cesium yttrium tin chloride (CsYSnCl6) (space group P312); r²SCAN (remark: doubtful); electron band mass: 2.33 mₑ
VRhNi2 (space group P4/mmm); r²SCAN; lattice constant a: 3.569 Å; lattice constant c: 3.701 Å; crystallographic density D_x: 9.556 g/cm^3; avg. NN distance r_NN: 2.523 Å; V–neighbour distance averaged over the 12 closest atoms: 2.555 Å
CaPb2Te3, (010) film, about 10 Å thick, with Zn for the outermost Ca; GGA-PBEsol (remark: doubtful: the gap is so narrow that the bands may be crossed or inverted); computed lowest direct bandgap: 0.239 eV
Ba4Cd2AsP3 (space group Cm); r²SCAN (remark: doubtful: two programs disagree under PBEsol); m_h* (harmonic average over directions): 0.579 mₑ
titanium niobium carbide (Ti2NbC) (space group C2/m); r²SCAN; minimum atomic pair distance r_min: 2.083 Å
uranium dioxide (UO2) (space group Fm-3m), neutral O-site vacancy (V(O)), 24-site supercell, μ_O at the O-rich limit; SCAN+rVV10 (remark: doubtful: it includes the strain energy of another functional's geometry); E_f: 6.39 eV
Cu2CdGeS3Te (010) surface (space group Cm), 11.9-Å-thick slab; HSE; computed bandgap energy: 1.99 eV
manganese cobalt silicide (Mn3CoSi4) (space group R3), Ir atom occupying a Co lattice site (Ir(Co)), 1 out of 4; GGA-PBEsol; substitutional energy: 0.06 eV
ilmenite lithium niobate, Ru atom occupying a Nb lattice site (Ru(Nb)), 1 out of 8; AM05 (remark: doubtful); computed widest DOS gap near the Fermi level E_F: 1.331 eV [lab value: undoped LiNbO3 (R3c): band gap = 3.95 eV (optical absorption)]
cesium ozonide (CsO3) (space group P21/c), (100)-oriented surface, 11.6-Å-thick slab; r²SCAN (remark: doubtful: it includes the strain energy of another functional's geometry); surface formation energy: 0.09 J m-2
strontium gold arsenide (SrAuAs) (space group I41md), (110)-oriented surface, 4.6-Å-thick slab; HSE03; conduction band minimum below the vacuum level: 3.34 eV
Fe-Co-Pt-Ni compound Fe2Co3Pt3Ni4 (space group P-1); MACE-MPA-0 (machine-learned potential); energy of mixing ΔE_mix (reference states: FePt3Ni2 and FeCo3Ni2, both in space group P-1): -5.373 meV atom⁻¹
Sc-Zr-Co compound Sc3Zr2Co2 (space group C2/m); SevenNet-l3i5 (machine-learned potential); mean atomic volume: 19.7 Å³ per atom
scandium bismuth telluride (Sc5BiTe4) (space group Immm), (010)-oriented surface, 11.7-Å-thick slab; SevenNet-l3i5 (machine-learned potential); surface formation energy: 0.16 J m-2
GaAlAs2 (space group P1), neutral Al vacancy (site 2 of 3), 24-atom cell, from the pure elements; r²SCAN (remark: doubtful: it includes the strain energy of another functional's geometry); E_f: 4.27 eV
Ag-In-Ga compound Ag9In2Ga (space group P4/mmm), neutral In-site vacancy (V(In)), 24-atom host supercell; r²SCAN+SOC; DOS within ~0.4 eV of E_F: 0.303 states/eV per atom
HfNb2TiO8 (space group Pm), Se substituting for O (site 1 of 8), 1 in 16; r²SCAN (remark: doubtful: the average over energy may be far from the value at the Fermi level itself, and can even change the other way); DOS within ~0.4 eV of E_F: 0.269 states/eV per atom
1T-palladium diselenide (space group P-3m1); r²SCAN+rVV10; lattice constant a: 3.750 Å; lattice constant c: 4.901 Å
CsAuSe3 (space group C2/c), (110) surface, 11.0 Å film; r²SCAN+rVV10; surface formation energy: 0.27 J m-2
W-Co-Ni compound W2CoNi (space group C2/m); HSE; DOS within ~0.2 eV of E_F: 0.636 states/eV per atom; average Fermi velocity: 4.667 10⁵ m/s
Mg-Zr-Ru-Rh compound MgZrRuRh (space group P4mm), neutral Zr on the Rh site (Zr(Rh)), 32-atom host supercell; r²SCAN; average outward relaxation of the first-neighbor shell around the defect: 0.039 Å; maximum host-atom displacement: 0.270 Å
Pt-Pd-Au compound PtPd3Au2 (space group P4/mmm), (101)-oriented surface, 13.6-Å-thick slab; vdW-DF3-opt1; DOS within ~0.2 eV of E_F: 1.341 states/eV per atom
barium palladium nitride (Ba6PdN) (space group C2/m), Pb atom occupying a Pd lattice site (Pb(Pd)), 25% Pb doping; BEEF-vdW; DOS within ~0.4 eV of E_F: 1.076 states/eV per atom
Sc5SbBi4 (space group Immm), neutral Bi-site vacancy (V(Bi)) (site 2 of 2), 30-atom host supercell, chemical potentials taken from the elemental phases; GGA-PBEsol; E_f: 2.76 eV
Cd3Zn2S2Te3 (space group Imm2); r²SCAN; mean atomic volume: 28.3 Å³ per atom
Ca-La-Ag compound CaLa2Ag6 (space group P6/mmm), Zr atom occupying a La lattice site (Zr(La)), 1 out of 6; SevenNet-l3i5 (machine-learned potential); substitutional energy: 1.49 eV
titanium arsenide (Ti4As3) (space group I-43d), Sc atom occupying a Ti lattice site (Sc(Ti)), 1 out of 16; LDA; DOS within ~0.4 eV of E_F: 0.797 states/eV per atom
La-Cu-Bi compound La5CuBi3 (space group P63/mcm), Co atom occupying a Cu lattice site (Co(Cu)), 1 out of 4; BLYP (remark: doubtful: it includes the strain energy of another functional's geometry); substitutional energy: 0.15 eV
uranium iron silicide (UFe2Si2) (space group I4/mmm), (100)-oriented surface, 3.9-Å-thick slab; GGA-PBEsol (remark: doubtful); surface formation energy: 1.87 J m-2
Ru-Ni-Zn compound RuNi6Zn (space group P4/mmm), neutral H interstitial (H(i)), 32-atom host supercell, chemical potentials taken from the elemental phases; r²SCAN+rVV10 (remark: doubtful: it includes the strain energy of another functional's geometry); E_f: -0.10 eV
Nb4NiAs (space group P4/mcc), (101) surface, 7.8 Å film; r²SCAN; surface formation energy: 2.12 J m-2
indium gallium arsenide (In6GaAs7) (space group P1); GGA-PBEsol; computed energy of the lowest unoccupied state relative to the highest occupied state: 0.000 eV